First-principles data

wurtzite HgTe (P6_3mc) was studied in Stillinger-Weber (force field), where its softest optical mode frequency at q = 0 (negative if unstable) equals 37.87 cm-1.
As measured, PbTiO3 (P4mm) has a formation enthalpy of -1195 kJ/mol (298 K). Within r2SCAN, cubic PbTiO3 (Pm-3m) (remark: doubtful: it includes the strain energy of another functional's geometry) is found to have a formation enthalpy of -2.56 eV atom⁻¹.
Within PBEsol0, Mo3 Se8 W1 (Pmm2) is found to have a calculated lowest direct bandgap of 2.210 eV.
Within PBEsol, B19 MoIr (Pmma) (uniaxially strained by -2% along [010]) is found to have a N(E) within ~0.2 eV of EF of 0.681 states/eV per atom, a ⟨vF⟩ of 5.732 10⁵ m/s, an energy relative to the unstrained structure of 11.60 meV/atom and an axial stress under uniaxial loading (tensile positive) of -13.22 GPa.
Ba2 Hf1 N4 Zr1 (P4mm) was studied in MACE-MPA-0 (machine-learned potential), where its C44 equals 36.51 GPa.
Ba2 O6 Pb1 Ti1 (P4/mmm) was studied in r2SCAN (remark: doubtful: it includes the strain energy of another functional's geometry), where its formation enthalpy equals -2.64 eV atom⁻¹.
Within r2SCAN, Al6 Cu3 Ir1 Ru4 (Amm2) (biaxial ε∥ = +0.5%, (001) plane) is found to have a longest center-to-vertex distance in the Al coordination polyhedron of 3.208 angstrom and a strain component in the direction normal to (001) of -0.380 %.
Within LDA, Bi1 S4 Sb1 Sn1 (R3m) (lattice fixed to that of SnBiSbSe4) is found to have a N(E) within ~0.2 eV of EF of 0.611 states/eV per atom.
Al2 As1 P1 (R3m) (uniaxially strained by -1% along [1-100]) was studied in PBEsol, where its energy relative to the unstrained structure equals 0.790 meV/atom and its axial stress under uniaxial loading (tensile positive) equals -1.134 GPa.
Within PBE, O6 Pb2 Sn1 Ti1 (Pmm2) is found to have a formation enthalpy of -1.81 eV atom⁻¹.
As3 Ga2 P1 Sb2 (R3m) was studied in PBEsol, where its volume equals 26.3 Å3/atom.
Li2MnCoP2 (P-4m2) (-0.5% biaxial strain in the (001) plane) was studied in r²SCAN+rVV10, where its N(E) within ~0.2 eV of EF equals 0.491 states/eV per atom, its energy relative to the unstrained structure equals 0.436 meV/atom and its average of the two in-plane principal stresses (tension taken as positive) equals -1.078 GPa.
Ag1 Au1 In6 (R-3m) was studied in PBE, where its N(E) within ~0.2 eV of EF equals 0.430 states/eV per atom.
Within PET-MAD-S 1.6 (machine-learned potential), Cd1 Mg1 S1 Te1 (R3m) (biaxial ε∥ = +2%, (10-10) plane) is found to have an energy relative to the unstrained structure of 5.313 meV/atom and an average of the two in-plane principal stresses (tension taken as positive) of 1.451 GPa.
Pt1 Te4 V1 (P2/m) (uniaxially strained by +1.5% along [001]) was studied in r²SCAN+rVV10, where its calculated band-gap energy equals 0.00 eV.
Within r2SCAN, O3 Pb1 Zr1 (Amm2) is found to have a calculated band-gap energy of 3.07 eV.
Zn2SSe (P4/mmm) was studied in PBEsol, where its N(E) within ~0.2 eV of EF equals 0.224 states/eV per atom, its Hill shear modulus equals 43.61 GPa, its Hill Young's modulus EH equals 112.6 GPa, its C11 equals 144.0 GPa, its C12 equals 65.43 GPa and its C13 equals 61.73 GPa.
Within GFN1-xTB (tight binding), Si11 Sn1 (C2) is found to have a polycrystalline shear wave velocity of 4.070 km/s and an elastic Debye temperature θD of 477.6 K.
Within GFN1-xTB (tight binding), Ge1 N8 Si5 (I-4) (uniaxially strained by +0.75% along [110]) (remark: doubtful) is found to have a directionally averaged hole effective mass (harmonic mean) of 2.393 m0.
Bi2 I2 O1 S1 (P-4m2) was studied in PBE+D3(BJ) (remark: without LO-TO splitting), where its highest Γ-point phonon frequency equals 331 cm-1.
Within CHGNet 0.3.0 (machine-learned potential), MgSi2 (R-3m) (+1.6% uniaxial strain along [0001]) is found to have an energy relative to the unstrained structure of 0.773 meV/atom and an axial stress under uniaxial loading (tensile positive) of 0.785 GPa.
A sheet of Bi3GaSe3Te3 was studied in LDA, where its calculated band-gap energy equals 0.47 eV.
InCrO3 (R3c) was studied in HSE06, where its calculated band-gap energy equals 3.42 eV.
Within SevenNet-l3i5 (machine-learned potential), Ir1 Pt1 Si2 (P2_1/m) is found to have a formation enthalpy of -0.69 eV atom⁻¹.
When unstrained ZnSe (wurtzite, P63mc) is measured, the band gap is 2.83 eV (300 K, direct). Within HSE06@PBE, hexagonal ZnSe (uniaxially strained by +0.5% along [0001]) is found to have a calculated band-gap energy of 2.40 eV.
Within PBE+D2, Co1 Cu1 Ni2 (R3m) (remark: doubtful: it includes the strain energy of another functional's geometry) is found to have a formation enthalpy of 0.04 eV atom⁻¹.
Hf3CN2 (P6322) was studied in TPSS, where its N(E) within ~0.4 eV of EF equals 0.275 states/eV per atom.
WReTe4 (P-6m2) (at 1 GPa) was studied in rVV10, where its volume equals 26.2 Å3/atom.
Within PET-OMat-S (machine-learned potential), Co3 Ir1 Rh2 (Cm) is found to have a softest optical mode frequency at q = 0 (negative if unstable) of 99.12 cm-1.
In experiments on SiO2 (Fd-3m) at ambient pressure, the volume is 15.04 Å³/atom (diffraction). beta-cristobalite SiO2 (Fd-3m) (at p = 4.5 GPa) was studied in rev-vdW-DF2, where its volume equals 16.8 Å3/atom.
Measurements on unstrained Te (P3221) find a highest zone-centre phonon of 142 cm⁻¹ (Raman). t-Te (uniaxially strained by +3% along [1-100]) was studied in PBE+D3(BJ) (remark: without LO-TO splitting), where its highest Γ-point phonon frequency equals 129 cm-1.
P2 Sc1 Ta1 (P-6m2) (ordered P-6m2 structure with 5% unlike-atom pairs) was studied in PBEsol, where its N(E) within ~0.4 eV of EF equals 0.404 states/eV per atom and its energy relative to the P-6m2 ordering with 30% unlike pairs equals 67.09 meV/atom.